Simulation summary

| Compound | Symmetry | System | Theory | Remark | Volume [Å³/atom] | experiment |
|---|---|---|---|---|---|---|
| B2 TiPd | No. 221 | - | MEAM (force field) | - | 15.6 | volume = 16.08 Å³/atom (diffraction) |
| hexagonal GaS | - | -2.25% biaxial strain parallel to (0001) | MACE-MPA-0+D3(BJ) (machine-learned potential) | - | 21.1 | unstrained GaS (P63/mmc): volume = 21.57 Å³/atom (diffraction) |
| TaW₂SnSe₃S₅ | No. 156 | +1.6% biaxial strain parallel to (0001) | PBE+D3(BJ) | doubtful: the k-mesh, or the interpolation on it, may be too coarse | 20.2 | - |
| Ti2VCN2 | C2 | C2 order | PET-MAD-S 1.6 (machine-learned potential) | - | 9.4 | - |
| MgGeNAs | No. 156 | - | PBE | - | 18.6 | - |
| orthorhombic ZnSb | Pbca | - | r2SCAN | - | 24.4 | volume = 24.41 Å³/atom (diffraction) |
| Hg₂SSe | No. 166 | - | LDA | - | 21.0 | - |
| SnSi₂O₆ | No. 5 | - | rigid-ion Morse (force field) | - | 14.8 | - |
| In₆P₅As | No. 21 | -1.2% biaxial strain parallel to (001) | r2SCAN | - | 25.9 | - |
| Si₃C₂Ge | No. 8 | - | rSCAN | - | 13.1 | - |
| antifluorite K₂Te | - | - | WC | - | 44.3 | volume = 46.50 Å³/atom (diffraction) |
| MgSnSiO₅ | No. 38 | - | r²SCAN+SOC | - | 11.1 | - |
| InGaTe2 | I222 | +1% uniaxial strain along [100] | PBE | - | 31.1 | - |
| Li₂MnSiO₄ | No. 42 | -0.5% biaxial strain parallel to (100) | PBEsol | - | 10.3 | unstrained Li2MnSiO4 (Pmn21): volume = 10.52 Å³/atom (295 K, diffraction) |
| rocksalt HfN | - | 10 GPa | MACE-MPA-0 (machine-learned potential) | - | 11.3 | HfN (Fm-3m) at ambient pressure: volume = 11.53 Å³/atom (diffraction) |
| Ca₂O | No. 166 | - | PBE+D3(BJ) | - | 21.0 | - |
| LiBaLaTeO6 | F-43m | - | r2SCAN | - | 12.8 | - |
| LiSbS2 | P3m1 | - | PBEsol | - | 24.7 | - |
| HfSiC₂ | No. 160 | - | r2SCAN | - | 13.1 | - |
| Ca₂YCr₃O₈ | No. 123 | - | PBE+U | - | 12.4 | - |
| PbSi₇C₄ | No. 156 | - | rev-vdW-DF2 | - | 14.3 | - |
| Mn4SiO7 | P63 | - | PBE+U | - | 11.8 | - |
| AgIn | No. 164 | +1% biaxial strain parallel to (0001) | PET-OMat-S (machine-learned potential) | - | 22.1 | - |
| CuSe₂ | No. 205 | - | MACE-MPA-0 (machine-learned potential) | - | 19.7 | CuSe2 (Pnnm): volume = 19.43 Å³/atom (diffraction) |